Computed values

| formula | symmetry | system | method | remark | result | lab value |
|---|---|---|---|---|---|---|
| HgMnSe2 | P63/mmc | neutral Vac_Hg, relative to the pure elements, supercell of 32 atoms | MACE-MPA-0 (machine-learned potential) | - | E_f -0.02 eV | - |
| NiPd3Sn6 | P21/c | neutral Sn_i, 40-atom host supercell | r²SCAN+rVV10 | - | DOS within ~0.4 eV of E_F 0.376 states/eV per atom | - |
| Hf3Zr2Se7Te3 | P3m1 | P substituting for Se (site 6 of 7), 1 in 21 | rVV10 | - | DOS within ~0.4 eV of E_F 0.222 states/eV per atom | - |
| TaTe8V3 | R-3m | nanosheet, 1L | LDA | - | net magnetic moment μ 0.28 μB per atom | - |
| Ga23GeS12Se12 | P31m | - | HSE06+D3(BJ) | doubtful | computed widest band gap in the vicinity of the Fermi level 0.775 eV | - |
| MgPd2 | Pnma | (100) surface, 10.9 Å film | LDA (VWN) | - | DOS within ~0.2 eV of E_F 0.468 states/eV per atom | - |
| Nb2RuTa2 | I4/mmm | Hf_Ta, 1 of 10 replaced | GGA-PBEsol | - | DOS within ~0.4 eV of E_F 0.658 states/eV per atom | - |
| GaBPAs | R3m | neutral B-on-As antisite, under -1.2% of biaxial strain in the (0001) plane (on the ordered crystal's own axes), 28-atom cell, from the pure elements | PET-OMat-S (machine-learned potential) | - | E_f 2.05 eV | - |
| AsCdHK2 | P21/m | In_Cd, 1 of 8 replaced | r²SCAN+D3(BJ) | - | computed widest band gap in the vicinity of the Fermi level 1.266 eV; computed electronic gap between occupied and empty levels 0.000 eV | - |
| CoPdTi4 | P4/mmm | (101) surface, film 11.4 angstroms in thickness | WC | - | DOS within ~0.2 eV of E_F 1.013 states/eV per atom; highest spin magnetic moment among all atomic sites 0.100 μ_B | - |
| In2Po5 | - | Zn_In in a sheet, 1 of 10 replaced | r²SCAN | doubtful | total magnetic moment per cell 0.499 μ_B; highest spin magnetic moment among all atomic sites 0.074 μ_B | - |
| Al7As5Sb2 | R3m | neutral Vac_As (site 3 of 5), 42-atom host supercell | r²SCAN | - | total magnetic moment per cell 1.079 μ_B; highest spin magnetic moment among all atomic sites 0.083 μ_B | - |
| O6ThTiZr | Cm | (010) surface, film 3.9 angstroms in thickness | HISS | - | computed E_gap 6.22 eV | - |
| Cu2Pd5 | C2/m | - | LDA | - | DOS within ~0.4 eV of E_F 1.224 states/eV per atom | - |
| La2MgP2 | - | (100) thin film, ca. 12 Å thick, in the ordered crystal's own setting, outermost La sites occupied by Sc | HSE | - | computed E_gap 0.00 eV | - |
| AlBaPdZn | R3m | (11-20) surface, film 6.5 angstroms in thickness | r²SCAN | - | work function φ 2.31 eV | - |
| AlISe | C2/m | Bi_Se, 1 of 12 replaced | r²SCAN+D4 | - | computed widest band gap in the vicinity of the Fermi level 1.206 eV; computed electronic gap between occupied and empty levels 0.738 eV | - |
| Mg7Pd2Ag | P3m1 | (11-20) surface, 9.2 Å film | r²SCAN | doubtful | DOS within ~0.2 eV of E_F 0.406 states/eV per atom | - |
| CaSbSc | I4/mmm | - | GGA-PBEsol | - | lattice constant a 4.458 angstrom; lattice constant c 16.04 angstrom | - |
| RhPt3Sb8 | R-3 | (0001) surface, 7.4 Å film | GGA-PBEsol | - | surface formation energy 1.13 J/m^2 | - |
| RuI3 | R-3 | sheet, 2 layers | LDA | - | DOS within ~0.2 eV of E_F 1.087 states/eV per atom | - |
| O1-NiO2 | P-3m1 | Cd substituting for Ni, 5.56% Cd | HSE06+D3(BJ) | - | computed widest band gap in the vicinity of the Fermi level 1.407 eV; computed electronic gap between occupied and empty levels 1.407 eV; total magnetic moment per cell 2 μ_B; highest spin magnetic moment among all atomic sites 0.308 μ_B | - |
| Ag2RaSe4Si | I222 | (100) surface, film 10.3 angstroms in thickness | r²SCAN | doubtful: the cells may differ in a second way, such as a distortion that only some of them made, so their differences needn't come from the stated change | surface formation energy 0.38 J/m^2 | - |
| Ba2Pd4CuSn3 | P-4m2 | Sr substituting for Ba, 1 in 8 | r²SCAN | - | energy of substitution -0.07 eV | - |
| AlSiY | P-62m | - | r²SCAN+SOC | - | volume 19.5 Å^3/atom | AlSiY (Cmcm): volume 19.57 Å³/atom (diffraction) |
| kagome-staircase Ni3O8V2 | - | Ru_V, 1 of 4 replaced | GGA-PBEsol | doubtful | total magnetic moment per cell 9.017 μ_B; highest spin magnetic moment among all atomic sites 1.425 μ_B | - |
| AuNb4 | C2/m | (100) surface, film 6.7 angstroms in thickness | r²SCAN | - | mean distance to the closest neighbouring atom 2.744 angstrom; vertical distance between the film's topmost and bottommost nuclei 5.393 angstrom; shortest nearest-neighbor distance 2.744 angstrom | - |
| Ga2Pd2PtRh | Pmc21 | - | PET-MAD-S 1.6 (machine-learned potential) | - | K_0 170 GPa | - |
| La2Mg | Cmcm | (001) surface, film 5.7 angstroms in thickness | GGA-PBEsol | doubtful: the cells may differ in a second way, such as a distortion that only some of them made, so their differences needn't come from the stated change | DOS within ~0.2 eV of E_F 1.412 states/eV per atom | - |
| Ba2YAg3Bi4 | P-4m2 | neutral H interstitial, 30-atom cell | GGA-PBEsol | - | DOS within ~0.4 eV of E_F 0.351 states/eV per atom | - |
| MoS6Se2W3 | Imm2 | - | GW (G0W0@r²SCAN) | - | computed widest band gap in the vicinity of the Fermi level 1.274 eV; computed electronic gap between occupied and empty levels 1.274 eV | - |
| Br6Mn2Pb | C2/m | - | TASK | - | m_e* 0.95 m0 | - |